Computed values

- (001) Pt2Ni3Cu surface [P2/m, no. 10], 18.7-Å-thick slab: DFT (LDA) surface energy per unit area 1.98 J/m²
- Ge3Si3N8 [P-6, no. 174], antimony dopant on a germanium site (Sb(Ge)), substitution level 1/6: r2SCAN+D3(BJ) (remark: doubtful: it includes the strain energy of another functional's geometry) substitution energy 4.28 eV
- (100) In3GaTe4 surface [I-42m, no. 121], 8.3-Å-thick slab: DFT-PBE CBM depth below vacuum 4.54 eV
- (10-10) wurtzite InSb surface [P6_3mc, no. 186], 15.9-Å-thick slab: DFT (r2SCAN) average nearest-neighbor distance ⟨d_NN⟩ 2.816 Å, slab thickness between the outermost nuclei 13.99 Å, minimum atomic pair distance r_min 2.755 Å
- CoNiSi2 [Pmc21], (010) surface, 5.8 Å film: DFT-PBEsol work function Φ 4.39 eV
- Na4SiGeS5O [Cm]: PBEsol+D3(BJ) m_e* 0.51 m_0
- TlInBi2 [Pmma, no. 51]: DFT (r2SCAN) near-Fermi-level density of states (DOS, window half-width ≈ 0.4 eV) 0.440 states/eV per atom
- Au: DFT-PBE volume per atom 18.0 Å^3/atom [lab value: volume 16.96 Å³/atom (diffraction)]
- Zn2ScInAl2O8 [C2/m, no. 12]: hybrid DFT (HSE06) calculated band gap E_g 4.45 eV
- Zn4S3Se [P3m1, no. 156], neutral zinc monovacancy (V(Zn)) (site 1 of 4), supercell of 32 atoms: DFT (LDA) (remark: doubtful) cell spin magnetic moment 0.146 Bohr magnetons, largest local spin magnetic moment μ_spin 0.024 Bohr magnetons
- SnGe3Si2N8 [Pm]: SevenNet-0+D3(BJ) (machine-learned potential) B_0 147 GPa
- In2TeSe [R3m, no. 160], ultrathin sheet, 2L: PBE+D3(BJ) cleavage energy 0.33 J/m²
- BaPbF6 [R-3m, no. 166], neutral fluorine monovacancy (V(F)), +1.6% biaxial (0001) strain, 24-atom supercell, elemental reference states: SevenNet-l3i5+D3(BJ) (machine-learned potential) E_form 2.51 eV
- (11-20) LiVO2 surface [R-3m, no. 166], 8.3-Å-thick slab: DFT-PBEsol surface energy per unit area 1.21 J/m²
- (11-20) CdHgSe2 surface [P3m1, no. 156], 6.5-Å-thick slab: DFT-PBE ionization energy 5.54 eV
- TiMoC [P3m1], (11-20) surface, 4.5 Å film: DFT-PBEsol surface energy per unit area 3.25 J/m²